Calculations on Pb2TiVS6 (Pmm2) ((001) biaxial strain, ε = +1.6%) with DFT-r2SCAN yield a magnetization M of 0.1 μB per atom.

With DFT-PBE, we obtain for Pb2HfTiO6 (I4/m) (under uniaxial strain of +1.5% in the [100] direction) a volume of 13 A^3/atom.

Calculations on chromium(II) selenide (P63/mmc) with MACE-MPA-0 (machine-learned potential) (remark: not the ground state) yield a volume of 19 A^3/atom. When CrSe (P63/mmc) is measured, the volume is 17.69 Å³/atom (diffraction).

With DFT-HSE06, we obtain for Mg3Hg2ZnTe6 (P3m1) a theoretical E_gap of 1.2 eV.

Calculations on BST50 (P4mm) with DFT-PBEsol yield a theoretical E_gap of 1.8 eV. Measurements on Ba0.5Sr0.5TiO3 (alloy, Pm-3m) find an optical gap of 3.05 eV (film, spin-coated at 5500 rpm on Si(100), annealed 850 C, reflectance Tauc plot).

With DFT-PBE, we obtain for Nb2CTi (R-3m) a density of states N(E) averaged over approximately E_F ± 0.2 eV of 1.017 states/eV per atom and a mean Fermi velocity ⟨v_F⟩ of 2.963 10⁵ m/s.

With GLLB-SC, we obtain for GaAl3AsSb3 (Cm) ((100) biaxial strain, ε = +2%) an electron band mass of 0.08 m_e.

Calculations on Sc2AlN3 (I4/mmm) with DFT (LDA) yield a lowest Γ-point phonon frequency excluding acoustic modes (imaginary reported as negative) of 151.2 cm^-1.

With DFT-PBE, we obtain for PbSn3Se8 (Cmmm) an E_f of 0.0 eV/atom.

With PET-OMAD-S (machine-learned potential), we obtain for zinc-blende cadmium telluride ((001) biaxial strain, ε = +1.2%) a strain-induced change in total energy of 1.137 meV per atom and an average in-plane stress (σ_xx + σ_yy)/2 (tensile > 0) of 0.458 GPa.

Calculations on ordered GaSe0.75S0.25 (P3m1) ((0001) biaxial strain, ε = -3.6%) with PBE+D3(BJ) yield a theoretical E_gap of 1.5 eV.

Calculations on GeBiSbTe4 (R-3m) (under 2 GPa) with r²SCANh yield a theoretical E_gap of 0.6 eV. As measured, GeBiSbTe4 (trigonal, R-3m) at ambient pressure has a band gap of 0.2 eV.

Calculations on AgMnO2 (Cmcm) ((001) biaxial strain, ε = +1%) with DFT-PBEsol yield a length of lattice vector a of 2.917 Å, a b of 5.521 Å, a c of 12.29 Å, a volumetric mass density of 6.535 g/cc, a nearest-neighbor distance averaged over all atoms of 1.971 Å and a shortest Ag–neighbor distance in the first coordination shell of 2.074 Å.

Calculations on ordered Sc0.5Al0.5N (P3m1) with DFT-PBEsol yield a static dielectric constant ε_0 of 12.

With DFT-PBEsol, we obtain for Mo (Im-3m) a length of lattice vector a of 3.130 Å, a volumetric mass density of 10.39 g/cc, a nearest-neighbor distance averaged over all atoms of 2.711 Å, a shortest Mo–neighbor distance in the first coordination shell of 2.711 Å and a distance from Mo to its farthest first-shell neighbor of 2.711 Å. As measured, Mo (Im-3m) has a = 3.14 Å (bcc, 293 K) and a density of 10.2 g/cm³ (cubic).

With PET-MAD-S 1.6 (machine-learned potential), we obtain for NaCuSe (P4/nmm) an E_f of -0.7 eV/atom.